Computed values

PrFe4P12 (Im-3) by OFR2 → cell volume per atom 13.9 Å³ per atom; vs expt.: volume = 14.03 Å³/atom (diffraction)
cesium bismuth bromide (Cs3Bi2Br9) (P-3m1, no. 164) by DFT (PBEsol) → cell volume per atom 38.0 Å³ per atom; vs expt.: volume = 38.79 Å³/atom (diffraction)
Sm2Mn3Sb4S12 (C2/m, no. 12) by vdW-DF-cx → cell volume per atom 21.0 Å³ per atom; vs expt.: volume = 22.05 Å³/atom (293 K, diffraction)
PrLuSe3 (Cmcm) by vdW-DF-cx → cell volume per atom 25.6 Å³ per atom; vs expt.: volume = 25.67 Å³/atom (193 K, diffraction)
nickel (Ni) by HSEsol → cell volume per atom 10.4 Å³ per atom; vs expt.: volume = 10.94 Å³/atom (diffraction)
titanium(III) oxychloride (TiOCl) (Pmmn, no. 59) by rVV10 → cell volume per atom 16.4 Å³ per atom; vs expt.: volume = 17.06 Å³/atom (diffraction)
EuGe2-type strontium digermanide by BEEF-vdW → cell volume per atom 26.5 Å³ per atom; vs expt.: volume = 25.11 Å³/atom (diffraction)
pyrochlore silver antimonate by PBE+D3 → cell volume per atom 13.9 Å³ per atom; vs expt.: volume = 13.44 Å³/atom (298 K, diffraction)
cubic silicon hexaboride by vdW-DF2 → cell volume per atom 10.4 Å³ per atom; vs expt.: volume = 10.06 Å³/atom (diffraction)
zinc-blende BeSe (F-43m) by r²SCANh → cell volume per atom 17.1 Å³ per atom
B2 LuIr by vdW-DF2 → cell volume per atom 20.5 Å³ per atom; vs expt.: volume = 18.46 Å³/atom (diffraction)
vacancy-ordered double perovskite cesium tellurium iodide by vdW-DF2 → cell volume per atom 49.7 Å³ per atom
KEuSiS4 (P21, no. 4) by optB88-vdW → cell volume per atom 25.1 Å³ per atom; vs expt.: volume = 24.64 Å³/atom (170 K, diffraction)
β-iron selenide (P4/nmm, no. 129) by PBE0 → cell volume per atom 24.9 Å³ per atom; vs expt.: volume = 19.68 Å³/atom (293 K, diffraction)
YB4 (P4/mbm) by SCAN → cell volume per atom 10.1 Å³ per atom; vs expt.: volume = 10.16 Å³/atom (diffraction)
rock-salt strontium telluride by r2SCAN meta-GGA → cell volume per atom 37.7 Å³ per atom